First-principles data

According to r²SCAN, rhombohedral LiMo2O4 (R3m) has a volume of 11 Å³/atom.
According to r²SCAN, VReSn2As2 (P21/m) has a volume of 18 Å³/atom.
According to r2SCAN+U, BiCoO3 (Pnma) (no spin) has a volume of 11 Å³/atom.
At the r2SCAN+rVV10 level, K2PdBr4 (C2/m) shows a volume of 32 Å³/atom. When K2PdBr4 (P4/mmm) is measured, the volume is 33.79 Å³/atom (diffraction).
According to r2SCAN+U, orthorhombic CaLa2NiO6 (Cmc2_1) has a volume of 15 Å³/atom.
According to r²SCAN, tetragonal TaNb4Si3 (I4/mcm) has a volume of 16 Å³/atom.
According to r2SCAN+rVV10, tetragonal Sc2RhAgBi2 (P-4m2) has a volume of 23 Å³/atom.
According to GGA-PBE, tetragonal Fe2Ga (I4/mcm) has a volume of 13 Å³/atom.
According to GGA-PBEsol, monoclinic TlTeF5 (Pm) has a volume of 20 Å³/atom. In the lab, TlTeF5 (Pnma) shows a volume of 17.93 Å³/atom (diffraction).
At the GGA-PBE level, tetragonal NpRh2As2 (I4/mmm) shows a volume of 18 Å³/atom.
At the r2SCAN+rVV10 level, rhombohedral CaNi(CN)2 (R-3m) shows a volume of 16 Å³/atom.
According to r2SCAN+rVV10, orthorhombic CrP2 (Pnnm) (ISPIN = 1) has a volume of 14 Å³/atom.